First-principles data

Task: estimate the r2SCAN+D3(BJ)-ATM result for ordered Zn₀.₅Cd₀.₅I₂ (P222₁) (remark: doubtful: it includes the strain energy of another functional's geometry).
Answer: ΔEf -0.9 eV/atom

Q: What does PBEsol give for Rh₂NbTi₅ (P4̄m2)?
A: The DOS within ~0.2 eV of EF is 1.311 states/eV per atom, the modulus of rigidity (Hill average) is 30.07 GPa, the VRH Young's modulus is 85.22 GPa, the c11 is 229.1 GPa, the c12 is 129.8 GPa and the c13 is 141.7 GPa.

Task: estimate the PBEsol result for MgCdZn2O4 (Cmmm) (+0.75% shear strain between [010] and [001]) (remark: without LO-TO splitting).
Answer: ω_max(Γ) 541 1/cm

Q: What does PBEsol give for RhTa (Pnma)?
A: The Debye temperature from elastic constants is 311.1 K.

Q: What does r2SCAN+rVV10 give for MoSnS₄ (Cm)?
A: The ΔEf is -0.5 eV/atom.

Task: estimate the sX-LDA result for 1T-tantalum(IV) selenide (P3̄m1).
Answer: volume 21 Å³ per atom
When TaSe2 (P63/mmc) is measured, the volume is 21.67 Å³/atom (diffraction).

Q: What does PET-OMat-S (machine-learned potential) give for ZrYB₄ (P6/mmm)?
A: The modulus of rigidity (Hill average) is 189.2 GPa, the VRH Young's modulus is 425.7 GPa, the c11 is 442.7 GPa, the c12 is 34.90 GPa, the c13 is 95.06 GPa and the c33 is 367.7 GPa.

Q: What does PBEsol give for LaSi₂TaO₈ (I4̄)?
A: The volume is 11 Å³ per atom.

Q: What does DSH give for barium orthothiosilicate (Ba₂SiS₄) (P2₁/m) (on the lattice of Sr2SiS4)?
A: The calculated direct gap Eg,dir is 4.660 eV.

Task: estimate the r2SCAN result for dicopper oxide (Cu₂O) (Pn3̄m) (+2% biaxial strain in the (110) plane).
Answer: min. optical phonon freq. at Γ (imag. as negative) 68.23 1/cm

Q: What does PBEsol give for PbKCsF₆ (P3m1) (-3% biaxial strain in the (0001) plane)?
A: The volume is 18 Å³ per atom.

Task: estimate the r2SCAN result for γ′-Ni3Al (Pm-3m) (+0.8% biaxial strain in the (001) plane).
Answer: DOS within ~0.2 eV of EF 0.561 states/eV per atom, Fermi velocity averaged over the Fermi surface 3.129 10⁵ m/s, spin polarization around the Fermi energy -62.69 %, max. atomic spin moment ms 0.354 μ_B, strain energy 1.037 meV/atom and average in-plane stress (tensile positive) 1.809 GPa
Measurements on unstrained Ni3Al (cubic Cu3Au type (L1_2), Pm-3m) find an ordered moment of 0.075 μB (for Ni, magnetisation).